Computed values

compound & space group & case & functional & V/N [Å³/atom] & experiment \\
\hline
S5 Se1 W3 & No. 156 & - & rVV10 & 19 & - \\
La1 Pt2 Ti1 Zn1 & No. 119 & (100) plane strained biaxially by +1.5% & DFT-r2SCAN & 20 & - \\
Al1 Hf2 Si2 & No. 12 & - & SOGGA & 16 & - \\
Ni5Ag & P4/mmm & - & PET-OMat-S (machine-learned potential) & 12 & - \\
V2Ni4Al3Ga3 & I4/mmm & - & r2SCAN+rVV10 & 12 & - \\
half-Heusler LiZnP & - & at 6 GPa & DFT (LDA) & 14 & LiZnP (F-43m) at ambient pressure: volume = 16.08 Å³/atom (diffraction) \\
Ga1 K1 Te2 & No. 140 & - & SCAN+rVV10 & 32 & - \\
ordered Cs$_{0.5}$K$_{0.5}$LiTe & No. 164 & - & PBEsol+D3(BJ) & 30 & - \\